DFT results

Task: estimate the PBEsol result for full-Heusler ScCo2Sn (under an applied pressure of 10 GPa).
Answer: density of states N(E) averaged over approximately E_F ± 0.2 eV 0.384 states/eV per atom, average Fermi velocity 3.952 10⁵ m/s, spin polarization near E_F 71.20 % and largest local magnetic moment (spin contribution) 0.599 μ_B
As measured, ScCo2Sn (Fm-3m) at ambient pressure has an ordered moment of 0.55 μB (for Co, magnetization at 5 K).

Q: What does HSE06 give for Mn3HgS3Te [#25] (remark: not the ground state)?
A: The net magnetization is 1.88 μB per atom.

Q: What does MACE-MPA-0 (machine-learned potential) give for ZrAgSn [#186]?
A: The elastic stiffness c44 is 62.69 GPa, the Voigt-Reuss-Hill Poisson ratio ν_VRH is 0.275, the longitudinal sound velocity v_l (polycrystalline) is 4.233 km s⁻¹, the transverse elastic wave velocity in the polycrystal is 2.357 km s⁻¹ and the Debye temperature from elastic constants is 281.6 K.

Q: What does SG4 give for AlCu [#141]?
A: The ΔH_f is -0.13 eV per atom.
Measurements on AlCu (η2, C2/m) find a formation enthalpy of -39.9 kJ/mol.

Q: What does SOGGA give for AsSeBr [#160]?
A: The directionally averaged hole effective mass (harmonic mean) is 0.636 mₑ.

Task: estimate the r2SCAN+rVV10 result for Pb2SnSTe2 [#156] ((0001)-plane biaxial strain: +0.8%).
Answer: volume per atom 30.8 Å^3/atom

Q: What does PBEsol give for Fe3Ni [#194] (remark: not the ground state; doubtful: the run may have ended in a false, metastable or unconverged electronic or spin state)?
A: The lowest ω_opt(Γ) (< 0 if imaginary) is -506.3 cm^-1.

Task: estimate the r²SCAN result for ordered AlP0.75As0.25 [#121] (ε_[001] = +1.2%, uniaxial) (remark: without LO-TO splitting).
Answer: maximum zone-center phonon frequency (no LO-TO splitting) 433 cm^-1

Task: estimate the rVV10 result for C2H3AgClN [#11] (under an applied pressure of 3 GPa) (remark: without LO-TO splitting).
Answer: maximum zone-center phonon frequency (no LO-TO splitting) 3038 cm^-1

Task: estimate the r2SCAN+rVV10 result for ScGeSbTe4 [#160] ((0001)-plane biaxial strain: +1.5%).
Answer: a 4.235 Å, lattice parameter c 41.30 Å, crystallographic density D_x 5.823 g/cc, avg. NN distance r_NN 2.910 Å, d_min(Ge–first shell) 2.827 Å and maximum first-shell bond length around germanium 2.827 Å

Task: estimate the HSE06 result for barium titanium sulfide (BaTiS3) [#167].
Answer: volume per atom 22.1 Å^3/atom
In experiments on BaTiS3 (P63/mmc), the volume is 22.92 Å³/atom (diffraction).

Q: What does r²SCAN give for SnSiGe2 [P3m1] (at 6 GPa)?
A: The density of states N(E) averaged over approximately E_F ± 0.2 eV is 0.066 states/eV per atom.

Q: What does LDA give for indium(III) telluride (In2Te3) [#109]?
A: The volume per atom is 39.2 Å^3/atom.
Measurements on In2Te3 (F-43m) find a volume of 35.18 Å³/atom (diffraction).

Q: What does HSE06 give for BaCuBSe3 [#12] (under an applied pressure of 6 GPa)?
A: The theoretical VBM–CBM gap is 1.33 eV.

Q: What does r²SCAN give for SrYSi4 [I-4m2] (on the lattice of SrYAl4)?
A: The lowest ω_opt(Γ) (< 0 if imaginary) is 77.40 cm^-1.

Task: estimate the PBEsol result for CsRbLiRhBr6 [#156] ((11-20)-plane biaxial strain: +3%).
Answer: elastic strain energy 3.894 meV atom⁻¹ and avg. in-plane stress (+ = tension) 0.644 GPa

Task: estimate the LDA result for SrSc2TiO6 [#164].
Answer: m_e* 1.98 mₑ

Task: estimate the Stillinger-Weber (force field) result for Cd6S2SeTe3 [P3m1].
Answer: elastic stiffness c44 24.26 GPa, Voigt-Reuss-Hill Poisson ratio ν_VRH 0.276, longitudinal sound velocity v_l (polycrystalline) 3.833 km s⁻¹, transverse elastic wave velocity in the polycrystal 2.131 km s⁻¹ and Debye temperature from elastic constants 228.3 K

Q: What does HSE06 give for KBaAs [#216]?
A: The theoretical VBM–CBM gap is 1.56 eV.

Task: estimate the PBEsol result for TiGe [#63] (with the lattice vectors of ZrGe) (remark: without LO-TO splitting).
Answer: maximum zone-center phonon frequency (no LO-TO splitting) 242 cm^-1

Q: What does rVV10 give for SnSeTe [#164] (with the lattice vectors of TiSeTe)?
A: The lowest ω_opt(Γ) (< 0 if imaginary) is 34.84 cm^-1.

Q: What does r²SCAN give for ordered Cs0.5Rb0.5H2N [#6] ((001)-plane biaxial strain: +1.5%)?
A: The maximum first-shell bond length around hydrogen is 1.025 Å and the ε_⊥ (normal to the (001) plane) is -0.933 %.

Q: What does r²SCAN give for Mg3GeSe4 [#121]?
A: The m_e* is 0.53 mₑ.

Q: What does HSE12s+SOC give for Y6N3S2O [#12] (with the lattice vectors of Sc6N3S2O)?
A: The density of states N(E) averaged over approximately E_F ± 0.4 eV is 0.195 states/eV per atom.

Q: What does r²SCAN give for CaZnAuAl [#36]?
A: The density of states N(E) averaged over approximately E_F ± 0.2 eV is 0.374 states/eV per atom.

Q: What does r²SCAN give for Y2AgAl7 [#115]?
A: The phonon-limited in-plane resistivity ρ_ab at 300 K is 40.38 uOhm cm, the phonon-limited resistivity along the c axis at 300 K is 55.83 uOhm cm, the electron-phonon coupling constant λ is 0.358 and the average distance an electron travels between collisions at 300 K is 6.900 nm.

Q: What does HSE03 give for Hf2Nb3V3S12 [P1]?
A: The Voigt–Reuss–Hill shear modulus is 37.53 GPa, the polycrystalline Young's modulus (Hill) is 91.00 GPa, the highest Γ-point phonon frequency of the simulation cell is 433.0 cm^-1, the energy of mixing ΔE_mix (reference states: HfNb3S6 and HfV3S6, both in space group R-3) is 4.074 meV atom⁻¹, the Voigt-Reuss-Hill Poisson ratio ν_VRH is 0.212 and the longitudinal sound velocity v_l (polycrystalline) is 4.634 km s⁻¹.

Q: What does PET-MAD-S 1.6 (machine-learned potential) give for CsBrCl2 [R-3m]?
A: The Voigt–Reuss–Hill shear modulus is 6.57 GPa, the polycrystalline Young's modulus (Hill) is 16.70 GPa, the elastic stiffness c11 is 23.66 GPa, the elastic stiffness c12 is 9.19 GPa, the elastic stiffness c13 is 2.40 GPa and the elastic stiffness c33 is 33.93 GPa.

Q: What does MS0 give for SrThCl6 [#148] (+0.75% [11-20]/[0001] shear strain)?
A: The elastic strain energy is 0.062 meV atom⁻¹ and the τ_shear is 0.082 GPa.

Q: What does r²SCAN give for ordered Ge0.5Si4.5C [#25]?
A: The lowest ω_opt(Γ) (< 0 if imaginary) is 89.41 cm^-1.

Task: estimate the HSE06 result for ordered In0.75Al0.25Sb [#115].
Answer: theoretical E_g^dir 0.749 eV

Q: What does PBEsol give for HfSnS2Se2 [#44] (remark: without LO-TO splitting)?
A: The maximum zone-center phonon frequency (no LO-TO splitting) is 317 cm^-1.